First-principles data

Ba₃Pb₂O₃ in P4/nmm by r2SCAN+rVV10 => magnetic moment 0.00 μB per atom
Na₂GeSe₃ in P2₁/c by HSE => calculated band gap 2.67 eV; vs experiment: band gap 2.6 eV (absorption edge in optical transmission)